DFT results

ZrCrFe (space group Amm2, orthorhombic) | r²SCAN | magnetisation μ0M: 0.21 T | electron spin polarisation at εF: 5 %
TaSe (space group R-3m, rhombohedral) | r2SCAN+rVV10 | Ta 5d PDOS per atom integrated over occupied states: 3.9 | tantalum 5d band centre (filled states only, Fermi level at zero): -2.92 eV | Se 4p PDOS per atom integrated over occupied states: 4.3 | selenium 4p band centre (filled states only, Fermi level at zero): -3.75 eV
ZnCoGeO₄ (space group Cmcm, orthorhombic) | r2SCAN+U | avg. spin mag. moment per Co (own + induced): 3 Bohr magnetons
HfCd (space group P4/nmm, tetragonal) | r²SCAN | formation enthalpy: -0.10 eV atom⁻¹
C15 LaNi₂ | r²SCAN | average volume per atom: 16.3 Å^3/atom [measured: volume = 16.56 Å³/atom (diffraction)]
MgPd₂Al (space group P4/mmm, tetragonal) | r²SCAN | volume-specific absorption cross-section σ_abs/V of a small sphere in H₂O (400–700 nm): 37 μm²/μm³ | volume-specific absorption cross-section σ_abs/V of a small sphere in H₂O (700–1350 nm): 1.8 μm²/μm³
FrSb2Te4 (space group P-1) | r2SCAN+rVV10 | average volume per atom: 37.6 Å^3/atom
Ba₂MgAgAu (space group P4/nmm, tetragonal) | r²SCAN | g(EF): 0.67 per eV per atom
Y₃In₃TiS₈ (space group R-3m, rhombohedral) | r2SCAN+rVV10 | K/G: 1.42 | compressional wave velocity: 4.42 km/s | speed of sound (transverse waves): 2.66 km/s | average sound velocity: 2.95 km/s | Debye characteristic temperature: 300 K | minimum lattice thermal conductivity: 0.63 W m⁻¹ K⁻¹
Sc6P5S (space group C2/m) | r²SCAN | real part ε1 of the complex permittivity for 633 nm light: 10 | imaginary part of the dielectric function at 633 nm: 10
SrP₄ (space group P2₁/c, monoclinic) | r2SCAN + SOC | valence-band spin splitting Δv: 0.00 meV | linear spin-splitting coefficient for holes: 0.00 eV Å | conduction-electron spin splitting: 0.00 meV | linear spin-splitting coefficient of the conduction band: 0.00 eV Å
AgCu2VSe4 (space group P-42m) | r²SCAN | band gap pressure coefficient: -0.7 meV/GPa | theoretical V(dE_g/dV): 0.02 eV | theoretical volume deformation potential of the minimum direct band gap: -1.60 eV | bulk modulus under hydrostatic loading: 32.3 GPa
ordered Mg₀.₂Cd₀.₈O (space group I4/m, tetragonal) | HSE | theoretical minimum direct energy gap: 2.59 eV | theoretical fundamental gap including spin–orbit effects: 1.33 eV
KAgFe₂Br₈ (space group P-3, trigonal) | r2SCAN+U+rVV10 | nearest-neighbour Fe–Br distance: 2.35 Å | nearest-neighbour Ag–Br distance: 2.81 Å | nearest-neighbour K–Br distance: 3.79 Å
Cu₂AuCl₆ (space group C2/c, monoclinic) | r2SCAN+U+rVV10 | absolute local spin moment on Cu including SOC: 0.32 Bohr magnetons | net μ_spin (SOC): 1.00 μB per formula unit
barium yttrium oxide (space group Pnma, orthorhombic) | r2SCAN + SOC | valence-band spin splitting Δv: 0.00 meV | linear spin-splitting coefficient for holes: 0.00 eV Å | conduction-electron spin splitting: 0.00 meV | linear spin-splitting coefficient of the conduction band: 0.00 eV Å
Ba₃Zn₄Ge₄ (space group Immm, orthorhombic) | r²SCAN | ρλ figure of merit along the worst transport axis: 220 ×10⁻¹⁶ Ω m²
Ca₃PdSb₂ (space group Pnma, orthorhombic) | r2SCAN+rVV10 | energy above hull (E_hull): 0.0 meV atom⁻¹ | E_coh: 3.91 eV atom⁻¹ | volumetric mass density: 4.74 g/cm3 | spin-orbit-corrected formation energy per atom: -1.130 eV atom⁻¹
Tb7RhI12 (space group R-3) | r2SCAN+rVV10 | bulk elastic modulus: 20 GPa
Li₃SmBi₂ (space group P-3m1, trigonal) | r²SCAN | zz component of the Bi electric-field-gradient tensor in its principal axis system: 2.52 ×10²¹ V/m² | η of the EFG at Bi: 0.00 | modulus of the bismuth nuclear quadrupole coupling e²Qq/h: 25.8 MHz | highest-frequency Bi NQR line: 4.29 MHz
HfVRh₆ (space group P4/mmm, tetragonal) | r²SCAN | Fermi-level DOS projected onto Hf 5d orbitals (per eV per Hf atom): 0.27 | Fermi-level DOS projected onto V 3d orbitals (per eV per V atom): 0.60 | Fermi-level DOS projected onto Rh 4d orbitals (per eV per Rh atom): 0.54
Y5CoTe4 (space group I4/m) | r2SCAN+rVV10 | formation enthalpy: -1.28 eV atom⁻¹
Ag3I2F (space group Cmcm) | r2SCAN+rVV10 shifted to the HSE06 gap | refractive index along the a axis at 589 nm: 2.30 | n (E ∥ b, λ = 589 nm): 2.39 | refractive index along the c axis at 589 nm: 2.31
C₁₄H₁₃BClF₂N₃O (space group P-1, triclinic) | r2SCAN + SOC | r2SCAN gap with SOC: 1.68 eV